First-principles data

compound, symmetry, theory, volume [A^3/atom], experimental value
KCaOs4P4, P4/mmm, r²SCAN+rVV10, 18.0, -
La2SnBr2, R-3m, r²SCAN+rVV10, 35.6, -
vanadium(III) oxyfluoride, P42/m, GGA-PBE, 11.1, -
ZrCu4In, F-43m, r²SCAN, 14.6, -
Ti2RuBeP2, P-4m2, r²SCAN+rVV10, 12.7, -
β-cristobalite-type GeO2, I-42d, GGA-PBE, 16.8, GeO2 (P42/mnm): volume 9.20 Å³/atom (diffraction)
LaPb2, I41/amd, r²SCAN, 31.1, -
Sr2ScRuO6, P21/c, r²SCAN, 12.7, -